DFT results

With PBEsol, we obtain for ordered Na0.8K0.2H (R-3m) a calculated band gap of 3.31 eV.
Calculations on Zn4BeS4Te (R3m) with HSE06 yield a calculated band gap of 1.25 eV.
With PBEsol, we obtain for HfTa2C2Si (I4mm) a calculated band gap of 0.00 eV.
With r2SCAN+D3(BJ), we obtain for 1T-HfSe2 (P-3m1) (+1.2% shear strain between [1-100] and [11-20]) (remark: doubtful: two programs disagree under rev-vdW-DF2) a calculated band gap of 0.76 eV. In the lab, unstrained HfSe2 (1T octahedral layered, P-3m1) shows a band gap of 1.13 eV.
With HSE06, we obtain for GeSb2Se2Te2 (R-3m) ((10-10)-plane biaxial strain: +2%) a calculated band gap of 0.00 eV.
With HSE12s, we obtain for GaB3N3As (P3m1) (remark: doubtful) a calculated band gap of 0.42 eV.
Calculations on SnPt2Se6 (P-3m1) (+0.5% biaxial strain in the (0001) plane) with OFR2 yield a calculated band gap of 0.00 eV.
Calculations on Hg8SSe7 (P3m1) with CAM-B3LYP yield a calculated band gap of 2.05 eV.
Calculations on half-Heusler IrZrSb (lattice parameters set to ZrIrBi values) with HSE06 yield a calculated band gap of 1.92 eV. Experimentally, unstrained IrZrSb (F-43m) has an optical gap of 1.9 eV (diffuse reflectance).
With HSE06, we obtain for AgInTe2 (silver indium ditelluride) (P-4m2) a calculated band gap of 0.66 eV. As measured, AgInTe2 (I-42d) has a band gap of 0.96 eV.
With PBEsol, we obtain for ScO2 (scandium dioxide) (C2/m) (uniaxial strain ∥ [100]: +3%) a calculated band gap of 3.34 eV.
With PBEsol, we obtain for In2Sn (C2/m) a calculated band gap of 0.00 eV.
Calculations on Al2Cu2Rh (Cm) (lattice parameters set to AgCu2Al2 values) with HSE06 yield a calculated band gap of 0.00 eV.
With LDA, we obtain for CdLiKO2 (C2/m) a calculated band gap of 1.23 eV.
With HSE06, we obtain for PtCoO2 (R-3m) (+2.25% shear strain between [0001] and [11-20]) a calculated band gap of 0.00 eV. In the lab, unstrained PtCoO2 (delafossite 3R, R-3m) shows a band gap of 0 eV (metallic, no gap).
With GAM, we obtain for NiCo3Fe2 (P4mm) a calculated band gap of 0.00 eV.
With GFN1-xTB (tight binding), we obtain for PbGe7 (P3m1) a calculated band gap of 0.00 eV.
With MN15-L, we obtain for GaBP2 (P3m1) ((0001)-plane biaxial strain: -3%) (remark: doubtful: the gap is so narrow that the bands may be crossed or inverted) a calculated band gap of 0.08 eV.
Calculations on GaInBP3 (P3m1) ((0001)-plane biaxial strain: -0.5%) with mTASK yield a calculated band gap of 0.93 eV.
Calculations on ordered In0.5Ga0.5S0.5Te0.5 (Pm) with DD-r2SCANH yield a calculated band gap of 1.34 eV.
Calculations on PbSiO3 (Pm-3m) (-3% biaxial strain in the (001) plane) with HSE06 yield a calculated band gap of 2.69 eV.
With LDA, we obtain for ordered In0.4Al0.6N (R-3m) a calculated band gap of 2.17 eV.
With HSE06, we obtain for Os2GdSi2 (I4/mmm) a calculated band gap of 0.00 eV.
Calculations on ordered MoPtSe3.5Te0.5 (P3m1) (lattice parameters set to Zr2Pt2Se7Te values) with PBEsol+SOC yield a calculated band gap of 0.00 eV.